DFT results

crystal & space group & system & theory & result & experimental value \\
\hline
NaLi$_{2}$GdBi$_{2}$ & P$\bar{3}$m1 & - & r²SCAN & density 6.91 g cm⁻³; energy relative to competing phases -5 meV atom⁻¹; E$_{coh}$ 2.91 eV atom⁻¹ & - \\
Ba2Sn & P42/mnm & - & r2SCAN+rVV10 & average volume per atom 57.2 Å³ per atom & - \\
BaNi$_{2}$V$_{2}$O$_{8}$ (barium nickel vanadate) & R$\bar{3}$ & - & r2SCAN+rVV10 & net spin moment 0.00 μ_B/atom & - \\
YMoO$_{3}$ & R3c & - & r2SCAN+U & net spin moment 0.00 μ_B/atom & - \\
Y$_{2}$Si$_{2}$O$_{7}$ (YPS) & P2$_{1}$/m & start: r²SCAN & GW (G0W0@r2SCAN) & calculated band-gap energy 8.16 eV & - \\
FeBe$_{3}$ & I4/mmm & - & r²SCAN & density 4.18 g cm⁻³; energy relative to competing phases 114 meV atom⁻¹; E$_{coh}$ 4.08 eV atom⁻¹ & - \\
LiAgV$_{2}$Cl$_{6}$ & R3 & - & r2SCAN+U & calculated band-gap energy 3.16 eV & - \\
BaThO3 & R-3c & - & r²SCAN & density 7.54 g cm⁻³; energy relative to competing phases 18 meV atom⁻¹; E$_{coh}$ 6.90 eV atom⁻¹ & BaThO3 (phase not stated): density = 7.66 g/cm³ (given as specific gravity) \\
K$_{4}$GeV$_{7}$O$_{20}$ & Pc & - & r2SCAN+U & average volume per atom 14.5 Å³ per atom & - \\
Ba$_{4}$Cu$_{3}$ReO$_{12}$ & P3m1 & - & r²SCAN & average volume per atom 13.4 Å³ per atom & - \\
Ag$_{2}$Se (disilver selenide) & Fd$\bar{3}$m & - & HSE06 & calculated band-gap energy 3.41 eV & Ag2Se (P212121): band gap = 0.15 eV \\
Y$_{2}$Pd$_{6}$Ge & Fm$\bar{3}$m & - & a learned potential, on a structure that the potential relaxed and DFT didn't & MLIP-relaxed volume (no DFT relaxation) 17.68 Å³ per atom; ΔE$_{f}$ with both energy and relaxation from an ML potential instead of DFT -0.843 eV atom⁻¹; MLP-predicted formation energy with respect to competing phases for a structure relaxed by the MLP only, without DFT 69 meV atom⁻¹ & - \\
ZrFe$_{5}$Pt$_{4}$ & P4/m & - & r²SCAN & maximum on-site magnetic moment 3.14 Bohr magnetons; magnetisation μ$_{0M}$ 1.26 T; abs(P(E$_{F}$)) 69 %; energy change from FM to the most stable non-FM ordering 72 meV per magnetic atom & - \\
vacancy-ordered double perovskite Rb$_{2}$GeCl$_{6}$ & Fm$\bar{3}$m & - & PBE & formation energy from the elements -1.42 eV atom⁻¹ & - \\
FeRu$_{4}$Si$_{3}$ & I4$_{1}$/amd & - & r2SCAN+rVV10 & formation energy from the elements -0.57 eV atom⁻¹ & - \\
MnSiN2 & P-4m2 & - & r2SCAN+rVV10 & calculated direct gap E$_{g}$^dir 2.13 eV & - \\